Compound; Symmetry; Case; Theory; Remark; Average volume per atom [Å3/atom]; measured
PbSiGe2; P3m1; under biaxial strain of -2% in the (11-20) plane; MACE-MPA-0 (machine-learned potential); -; 26.1; -
ordered PbS0.5Se0.5; R-3m; -; rev-vdW-DF2; -; 29.1; -
ThNi2H2; P6/mmm; -; MS2; -; 11.0; volume 10.25 Å³/atom (diffraction)
Ta5N6; P63/mcm; under biaxial strain of +2% in the (0001) plane; PBEsol; -; 11.2; unstrained Ta5N6 (P63/mcm): volume 10.92 Å³/atom (diffraction)
stannite Cu2FeSnS4; -; -; LDA; -; 18.6; volume 19.91 Å³/atom (diffraction)
Sn3SSe2; P-3m1; -; SCAN; -; 26.1; -
ordered GaP0.5Sb0.5; P-4m2; -; SevenNet-0 (machine-learned potential); -; 24.8; -
high quartz (SiO2); -; -; Tersoff (force field); -; 14.3; volume 13.23 Å³/atom (diffraction)
HfGeO4; P-4m2; -; PET-MAD-S 1.6 (machine-learned potential); -; 10.6; HfGeO4 (I41/a): volume 10.34 Å³/atom (diffraction)
ordered Ga0.5Al0.5P; P3m1; 1.5 GPa; PBE+D3(BJ); -; 20.0; -
InGaO3; R32; -1.5% biaxial strain in the (10-10) plane; PBEsol; -; 11.0; unstrained InGaO3 (P63/mmc): volume 11.42 Å³/atom (diffraction)
GeO; Cmce; -; r2SCAN+rVV10; -; 14.6; -
K4SnS4; P-43m; -; PET-MAD-S 1.6 (machine-learned potential); -; 30.4; -
HgPNI2; Amm2; 4 GPa; optB88-vdW; -; 26.7; -
Sr3Zr2NbO9; P-3m1; -; PBE; -; 14.1; -
CsFe2SiAs; I4mm; under biaxial strain of +0.5% in the (001) plane; PET-OMat-S (machine-learned potential); doubtful: it relaxed to a cell whose proportions differ from the given one's by over 8%; 22.6; -
CoCu2Ni; Cm; -; optB88-vdW; -; 11.3; -
LaSr4; R-3m; -; PBEsol; -; 47.2; -
RuSe2; P-3m1; -; PBE+D3(BJ); -; 18.8; RuSe2 (Pa-3): volume 17.42 Å³/atom (diffraction)
HfTiV2O8; Cmm2; under biaxial strain of +1% in the (010) plane; PET-OMat-S (machine-learned potential); -; 11.2; -
Cd3ZnSeTe3; R3m; 0.5 GPa; LDA; -; 30.0; -
Pb2ZrTiO6; I4/m; under biaxial strain of +1% in the (110) plane; PET-OMat-S (machine-learned potential); -; 13.6; -
ordered Sn1.5Ge0.5C; I-4m2; uniaxial [110] strain of +0.75%; RPBE; -; 21.4; -
In3NPAs; Cm; -; TPSS; -; 23.1; -
AgBa3N; P63/mmc; -; r²SCAN; -; 34.6; -
YCu2Lu; Fm-3m; -; SevenNet-l3i5 (machine-learned potential); -; 20.2; -
HgBa2CdO4; P4/mmm; -; SevenNet-l3i5 (machine-learned potential); -; 21.5; -
Eu2Zn2In; P4/mbm; -; PBE+U; -; 27.6; -
Ba2HfRuO6; Fm-3m; uniaxial [001] strain of +0.75%; r²SCAN; -; 13.6; -
ZrSn2SiO8; Cmm2; -; MACE-MPA-0 (machine-learned potential); -; 11.5; -
PdSi; P213; -; PW91; -; 14.7; PdSi (Pnma): volume 14.51 Å³/atom (diffraction)
ordered Cd0.2Zn0.8S; R3m; under biaxial strain of +2.4% in the (0001) plane; PBEsol; -; 20.9; -